Calculated properties

r2SCAN meta-GGA predicts that the PdNa2C2(11-20) surface [P-3m1] (6.7 Å thin film) has an electron affinity of 3.27 eV.
HSE06 hybrid DFT predicts that a 2D sheet of ScBi2SbSe2Te4 (remark: doubtful) has an electron affinity of 4.46 eV.
HSE06@PBE predicts that the (11-20) face of LaLuO3 (lanthanum lutetium oxide) [P3m1] (7.5 Å thin film) has an electron affinity of 1.13 eV.
DFT (PBEsol) gives the (111) face of Ge (germanium) (6.7 Å film with H-terminated surfaces) an electron affinity of 4.14 eV.
HSE06@PBE predicts that the SnSrS3(010) surface [Pnma] (3.9 Å thin film) has an electron affinity of 3.53 eV.
DFT (PBE) predicts that the ordered Ge0.5Si0.5O2(010) surface [Pc] (21.4 Å thin film) has an electron affinity of 5.19 eV.
HSE06@PBE predicts that the ordered ZnSe0.5Te0.5(11-20) surface [P3m1] (8.4 Å thin film) has an electron affinity of 3.45 eV.
HSE06@PBE predicts that the Al2GeSiO7(010) surface [Cm] (11.8 Å thin film) has an electron affinity of 3.73 eV.
PBE0@PBE predicts that a 2D sheet of 10H-lead(II) iodide (thickness of 3 layers) has an electron affinity of 3.30 eV.
HSE06@PBE gives the AlGa2PAs2(11-20) surface [P3m1] (5.9 Å thin film) an electron affinity of 4.74 eV.
DFT (PBE) gives the half-Heusler titanium cobalt antimonide(110) surface [F-43m] (6.2 Å thin film) an electron affinity of 4.18 eV.
DFT (PBEsol) gives the ordered AlP0.2As0.8(100) surface [Imm2] (4.0 Å thin film) an electron affinity of 3.78 eV.
HSE06@PBE gives the Al2GaP3(11-20) surface [P3m1] (3.9 Å thin film) an electron affinity of 3.45 eV.
HSE06 hybrid DFT predicts that the ordered Si0.5Ge0.25Sn0.25(11-20) surface [P3m1] (4.1 Å film with H-terminated surfaces) has an electron affinity of 2.44 eV.
DFT (PBE) gives a 2D sheet of TiCdBr5Cl an electron affinity of 5.61 eV.
PW91 gives the (010) surface of YScInN3 [Imm2] (7.1 Å film) an electron affinity of 2.57 eV.
DFT (PBE) predicts that the β-germanium(IV) nitride(0001) surface (4.6 Å thin film) has an electron affinity of 5.58 eV.
TPSS gives the CdBeSSe(11-20) surface [R3m] (5.8 Å thin film) an electron affinity of 3.63 eV.
HSE03 predicts that the (110) surface of chalcopyrite CuInSe2 [I-42d] (10.2 Å film) has an electron affinity of 4.25 eV. As measured, CuInSe2 (I-42d) has an electron affinity of 4.6 eV.
HSE06 hybrid DFT gives the (010) surface of CrF2 [P21/c] (9.3 Å film) an electron affinity of 3.22 eV.
WC predicts that the ordered In0.6Al0.4P0.6As0.4(11-20) surface [R3m] (6.2 Å thin film) has an electron affinity of 4.64 eV.
PBE+D3(BJ) gives a sheet of GaGeTe [R-3m] (2 layers) an electron affinity of 4.14 eV.
DFT (PBEsol) predicts that the A-lanthana(0001) surface (12.1 Å thin film) has an electron affinity of 1.54 eV. Experiment gives La2O3 (P-3m1) an electron affinity of 1.9 eV.
DFT (PBE) gives the hexagonal diamond silicon(11-20) surface (9.5 Å film with H-terminated surfaces) an electron affinity of 3.44 eV.
DFT (PBE) gives the wurtzite aluminum arsenide(11-20) surface [P63mc] (8.1 Å thin film) an electron affinity of 3.77 eV. Experimentally, AlAs (F-43m) has an electron affinity of 3.5 eV (approximate value).
DFT (PBE) gives the Sn2MgO3(010) surface [P21/m] (8.0 Å thin film) an electron affinity of 3.16 eV.
optB88-vdW gives a 2D sheet of ordered GaSe0.5S0.5 [P3m1] (thickness of 3 layers) (remark: doubtful) an electron affinity of 4.11 eV.
DFT-LDA predicts that a 2D sheet of beta-indium monoselenide (thickness of 2 layers) has an electron affinity of 4.75 eV. When InSe (layered, R3m) is measured, the electron affinity is 4.45 eV (few layers).
HSE06@PBE predicts that the (001) surface of HfGeO4 [I41/a] (7.8 Å film) has an electron affinity of 3.30 eV.
r2SCAN meta-GGA gives the (001) face of YNbO4 (yttrium niobate) [P2/c] (5.3 Å thin film) an electron affinity of 2.97 eV.
r2SCAN meta-GGA gives the tetragonal scheelite BVO(001) surface (8.7 Å thin film) an electron affinity of 5.24 eV.
r2SCAN+rVV10 gives the AlGaInP3(010) surface [Imm2] (5.9 Å thin film) an electron affinity of 4.95 eV.